| crystal | space group | case | measured | theory | remark | calculated band gap [eV] |
|---|---|---|---|---|---|---|
| Na2Mg(CO3)2 | R-3 | - | - | HSEsol | - | 6.6 |
| BiTeCl | P6$_{3}$mc | lattice parameters and atomic positions from r2SCAN+rVV10 | band gap = 0.77 eV (an absorption edge that doping may raise slightly, at 5 K, by infrared transmission, on thin flakes) | LC-ωPBE | - | 5.9 |
| xenotime YPO4 | I41/amd | on the r2SCAN structure | optical gap = 8.55 eV (powder, 7 K, exciton peak in VUV luminescence excitation spectrum) | HSE06 | - | 7.8 |
| h-InTbO$_{3}$ | - | structure from r2SCAN relaxation | - | G0W0@r2SCAN | 4f levels left out | 4.0 |
| rock-salt NaBr | Fm-3m | - | band gap = 7.4 eV | HSE06 | - | 5.3 |
| wurtz-stannite MgCu$_{2}$SiS$_{4}$ | - | structure from r2SCAN relaxation | band gap = 3.2 eV (powder, UV/Vis/NIR diffuse reflectance) | CAM-B3LYP | - | 6.0 |
| hexagonal La$_{2}$O$_{3}$ | P$\bar{3}$m1 | - | band gap = 5.4 eV (single crystal, optical absorption edge) | PBE+D3 | - | 3.9 |
| B1 HoN | - | structure from r2SCAN relaxation | HoN (Fm-3m): smallest direct gap = 1.48 eV (film, optical spectroscopy) | LC-ωPBE | 4f levels left out | 5.5 |
| Tl3AsS4 | Pnma | on the r2SCAN+rVV10 structure | band gap = 1.8 eV | DD-r2SCANH with spin-orbit coupling | - | 2.4 |
| cesium cerium cadmium selenide CsCeCdSe$_{3}$ | Cmcm | - | band gap = 2.4 eV (orthorhombic) | HSE06+D3 | - | 3.2 |
| AgI | F-43m | - | band gap = 2.8 eV (zincblende) | HSEsol | - | 2.4 |
| β-MnS | - | - | - | vdW-DF3-opt2 | - | 0.9 |
| NaGe3P3 | Pmc21 | on the r2SCAN structure | optical gap = 2.06 eV (at an unstated temperature, by diffuse reflectance) | DD-RSH-CAM with spin-orbit coupling | - | 1.9 |
| rock-salt NaCl | - | - | band gap = 9.0 eV (approximate, optical absorption) | r2SCAN+rVV10 | - | 6.0 |
| spinel MnFe2O4 | Fd-3m | on the r2SCAN+U structure | MnFe2O4 (Fd-3m): optical gap = 1.5 eV (nanostructure, 6 nm, diffuse reflectance) | mTASK | - | 1.1 |
| vacancy-ordered double perovskite SnRb$_{2}$Br$_{6}$ | - | lattice parameters and atomic positions from r2SCAN+rVV10 | - | LC-ωPBE | - | 7.2 |
| K2Mg(CO3)2 | R-3m | - | - | HSEsol | - | 6.2 |
| zinc-blende InP | - | lattice parameters and atomic positions from r2SCAN+rVV10 | band gap = 1.34 eV (298 K) | B3LYP | - | 1.6 |
| lead manganese oxide Pb$_{2}$MnO$_{4}$ | P$\bar{4}$2$_{1}$c | structure optimized with r2SCAN+U | - | LC-ωPBE | - | 7.2 |
| CsScSe$_{2}$O$_{6}$ | Pnma | structure from r2SCAN relaxation | optical gap = 5.2 eV (298 K, UV-vis diffuse reflectance) | CAM-B3LYP | - | 9.1 |
| AgTaO3 | R3c | - | - | HSE06+D3 | - | 3.4 |
| LaB6 | Pm-3m | - | - | RPBE | - | 0.0 |
| SnCdP$_{2}$ chalcopyrite | - | - | band gap = 1.17 eV (chalcopyrite) | B3LYP | - | 1.1 |
| monoclinic GaTe | C2/m | - | band gap = 1.66 eV (monoclinic layered, photoluminescence) | r2SCAN0 | - | 2.8 |
| MnPS$_{3}$ | C2/m | - | band gap = 3.0 eV | GGA-PBE | - | 1.3 |
| potassium copper thorium sulfide K$_{3}$Cu$_{3}$Th$_{2}$S$_{7}$ | Cmcm | - | optical gap = 2.49 eV (at an unstated temperature, by optical spectroscopy) | HSEsol | - | 2.3 |
| brucite Mg(OH)2 | P-3m1 | - | - | r2SCAN+rVV10 | - | 5.2 |
| Ag$_{2}$RbSbS$_{4}$ | P3$_{2}$21 | - | - | HSE06, corrected for spin-orbit coupling | - | 1.8 |
| In$_{4}$P$_{6}$S$_{18}$ | P2$_{1}$/c | lattice parameters and atomic positions from r2SCAN+rVV10 | - | G0W0@r2SCAN | - | 2.9 |
| orthorhombic I | Cmce | lattice parameters and atomic positions from r2SCAN+rVV10 | band gap = 1.35 eV (electrical and photoconductivity measurements) | PBE0 | - | 2.3 |
| magnesium antimonide Mg$_{3}$Sb$_{2}$ | P$\bar{3}$m1 | - | band gap = 0.82 eV (hexagonal) | PBE0 | - | 1.2 |
| Th3P4-type Nd$_{3}$Te$_{4}$ | - | lattice parameters and atomic positions from r2SCAN+rVV10 | - | mTASK | 4f levels left out | 0.0 |